Simulation summary

trigonal Si4GeSn3 (space group P3m1, no. 156) ((0001) in-plane biaxial strain of +1.6%) was studied in r2SCAN meta-GGA, where its volume per atom equals 26.3 Å3/atom. Within BEEF-vdW, rhombohedral Sn6AgCo (space group R-3, no. 148) is found to have a volume per atom of 25.8 Å3/atom. monoclinic Fe2TeSeS2 (space group Pm, no. 6) ((100) in-plane biaxial strain of +3%) was studied in r2SCAN meta-GGA, where its volume per atom equals 17.1 Å3/atom. triclinic C6Al2Cl10N2S4 (space group P-1, no. 2) (at 1.5 GPa) was studied in rVV10, where its volume per atom equals 20.0 Å3/atom. When C6Al2Cl10N2S4 (P-1) at ambient pressure is measured, the volume is 22.63 Å³/atom (293 K, diffraction). SnSb3 (space group Pmm2) was studied in HSE06 hybrid DFT, where its volume per atom equals 29.2 Å3/atom. trigonal VSiC2 (space group P3m1, no. 156) (under uniaxial strain of -0.5% in the [11-20] direction) was studied in DFT (PBEsol), where its volume per atom equals 10.8 Å3/atom. Within r2SCAN meta-GGA, orthorhombic Na4C4P3N (space group Pmm2, no. 25) is found to have a volume per atom of 20.1 Å3/atom. rhombohedral Sn2Ir3Sc2 (space group R3m, no. 160) was studied in DFT (PBEsol), where its volume per atom equals 18.1 Å3/atom. tetragonal Au3Ca2As4 (space group P4mm, no. 99) was studied in MACE-MPA-0 (machine-learned potential), where its volume per atom equals 21.9 Å3/atom. ScSiSe3 (space group R-3) was studied in HSE06+D3, where its volume per atom equals 24.9 Å3/atom. Within GFN1-xTB (tight binding), B5AlP5As (space group P3m1) is found to have a volume per atom of 13.6 Å3/atom. monoclinic Pd2TeSe3 (space group Pc, no. 7) ((010) in-plane biaxial strain of -0.75%) was studied in rev-vdW-DF2, where its volume per atom equals 21.1 Å3/atom. Within r²SCAN+D3(BJ), Hg2SO4 (space group P2/c) (+1.2% biaxial strain in the (001) plane) is found to have a volume per atom of 16.8 Å3/atom. As measured, unstrained Hg2SO4 (P2/c) has a volume of 16.61 Å³/atom (diffraction). Within DFT (PBEsol), tetragonal Al2Co2PtFeTi2 (space group P-4m2, no. 115) is found to have a volume per atom of 12.7 Å3/atom. Within revTPSS, Sc2CdS4 (space group Fd-3m) is found to have a volume per atom of 22.4 Å3/atom. Within PET-OMat-S+D3(BJ) (machine-learned potential), trigonal FeBaSO6 (space group P312, no. 149) is found to have a volume per atom of 13.2 Å3/atom.